DFT results

PBE+D3(BJ) predicts that ordered SnReS3.5Se0.5 (P3m1, no. 156) (under biaxial strain of -1% in the (0001) plane) has a V/N of 19.7 A^3/atom.
DFT-PBE gives wurtzite InSb (under biaxial strain of +1% in the (11-20) plane) a wavenumber of the lowest-lying optical phonon at the Brillouin zone centre (negative if imaginary) of 30.58 1/cm.
DFT-r2SCAN predicts that Ag3GeLa3Si2 (P-6, no. 174) (under biaxial strain of +1% in the (0001) plane) has an E(ε) − E(0) of 1.570 meV/atom and a ⟨σ∥⟩ (tension positive) of 1.111 GPa.
HSE06@PBE predicts that cubic perovskite AlLaO3 (-0.8% [111] uniaxial strain) has a calculated direct band gap of 5.289 eV. Experimentally, unstrained AlLaO3 (R-3c) has a band gap of 5.6 eV (single crystal, optical measurement).
DFT-PBE predicts that CoLa2NiSe6 (R-3, no. 148) has a DOS within ~0.2 eV of EF of 0.590 states/eV per atom, a spin polarisation of the electronic states near the Fermi level of -13.13 % and a maximum atom-resolved spin moment of 0.394 Bohr magnetons.
GW (G₀W₀@PBE) predicts that Cl6K2Sn (Fm-3m, no. 225) ([110] axis strained by +2.4%, remaining dimensions unchanged) has a calculated electronic band gap of 4.74 eV.
PET-OMat-S (machine-learned potential) predicts that CdO3SZn3 (Pm, no. 6) (under biaxial strain of +0.75% in the (001) plane) has a wavenumber of the lowest-lying optical phonon at the Brillouin zone centre (negative if imaginary) of 40.09 1/cm.
DFT-r2SCAN gives ordered NiGe0.25Si0.75 (R3, no. 146) (under biaxial strain of -3.6% in the (0001) plane) a DOS within ~0.2 eV of EF of 0.383 states/eV per atom, an E(ε) − E(0) of 27.66 meV/atom and a ⟨σ∥⟩ (tension positive) of -10.88 GPa.
DFT-PBEsol gives face-centered cubic Pt a V/N of 15.0 A^3/atom. In experiments on it, the volume is 15.08 Å³/atom (diffraction).
DFT-PBEsol predicts that I4PbZn (P3m1, no. 156) (under biaxial strain of +2.4% in the (0001) plane) has a calculated direct band gap of 1.696 eV.
AM05 predicts that Pb2HfSnO6 (I4mm) (at 2 GPa) has a hole effective mass (harmonic mean over directions) of 0.635 m_e.
DFT-PBE predicts that N6Sc5Ti (P-3m1, no. 164) has a V/N of 11.1 A^3/atom.